{"compound": "trigonal BaSc₃Al₈", "space_group": "P3m1", "method": "r2SCAN", "D(E) averaged from about 0.4 eV below to about 0.4 eV above E_F [states/eV per atom]": 0.551}
{"compound": "tetragonal Al₂CS", "space_group": "P-4m2", "method": "QSGW", "calculated band gap [eV]": 1.77}
{"compound": "orthorhombic V₂Ir₃", "space_group": "Immm", "system": "at 12 gigapascals", "method": "PBEsol", "mean atomic volume [Å3/atom]": 13.1}
{"compound": "trigonal Fe₂Si", "space_group": "P-3m1", "system": "(0001) in-plane biaxial strain of -0.5%", "method": "SevenNet-l3i5 (machine-learned potential)", "energy relative to the unstrained structure [meV per atom]": 0.823, "average in-plane normal stress (+ tensile, − compressive) [GPa]": -2.426}
{"compound": "PtZnSi", "space_group": "P4/nmm", "method": "SevenNet-0 (machine-learned potential)", "remark": "doubtful: it relaxed to a cell whose proportions differ from the given one's by over 8%", "elastic stiffness coefficient c11 [GPa]": 147.0, "elastic stiffness coefficient c12 [GPa]": 88.65, "elastic stiffness coefficient c13 [GPa]": 96.66, "elastic stiffness coefficient c33 [GPa]": 147.7, "elastic stiffness coefficient c44 [GPa]": 12.09}
{"compound": "tetragonal Ti₃B₂", "space_group": "P4/mbm", "system": "lattice parameters set to V₃B₂ values", "method": "HISS", "calculated band gap [eV]": 0.00}
{"compound": "cubic BaSrMg", "space_group": "F-43m", "system": "lattice parameters set to BaSrIn values", "method": "r2SCAN", "average distance an electron travels between collisions at 300 K [nm]": 2.325}
{"compound": "wurtzite ZnS", "space_group": "P63mc", "experimental value": "ZnS (F-43m): highest zone-centre phonon = 276.9 cm⁻¹ (inelastic neutron scattering at room temperature)", "method": "Stillinger-Weber (force field)", "remark": "without LO-TO splitting", "highest Γ-point phonon frequency [cm^-1]": 473}
{"compound": "monoclinic Mg₄TaNbN₆", "space_group": "Cm", "method": "HSE06+BSE", "lowest direct exciton binding energy [eV]": 0.528, "refractive index at λ = 589 nm from the Bethe–Salpeter equation": 2.410}
{"compound": "BeCN2", "space_group": "I-4m2", "system": "+3% biaxial strain in the (001) plane", "method": "PBEsol on HSE06 bands with spin–orbit coupling", "orientation-averaged electron mobility at 300 K [cm²/(V s)]": 103.8, "electron mobility (strain-plane average, 300 K) [cm²/(V s)]": 44.41, "electron mobility μ_⊥ (perpendicular to the strained plane, T = 300 K) [cm²/(V s)]": 222.5, "orientation-averaged mobility of holes at 300 K [cm²/(V s)]": 99.71, "mean mobility of holes parallel to the strained plane at 300 K [cm²/(V s)]": 50.93, "out-of-plane hole mobility at 300 K (normal to the strain plane) [cm²/(V s)]": 197.3}
{"compound": "monoclinic NaTlTeSe₄", "space_group": "Cm", "method": "PBEsol", "Debye temperature from elastic constants [K]": 140.5}
{"compound": "tetragonal CsNa₂CuO₂", "space_group": "I4/mmm", "method": "GAM", "K_0 [GPa]": 34}
{"compound": "cubic NaAg₃ZrS₄", "space_group": "P-43m", "method": "r2SCAN", "enthalpy of formation [eV/atom]": -0.91}
{"compound": "rhombohedral LaScN₂", "space_group": "R3m", "method": "PET-MAD-S 1.6 (machine-learned potential)", "mean atomic volume [Å3/atom]": 14.5}
{"compound": "tetragonal Pt₈NiPd", "space_group": "P4/m", "system": "(001) in-plane biaxial strain of +1.6%", "method": "HSEsol", "remark": "doubtful", "energy relative to the unstrained structure [meV per atom]": 6.532, "average in-plane normal stress (+ tensile, − compressive) [GPa]": 3.859}
{"compound": "monoclinic La₂H₂Te₂SeS", "space_group": "Pm", "method": "r2SCAN", "K_0 [GPa]": 29}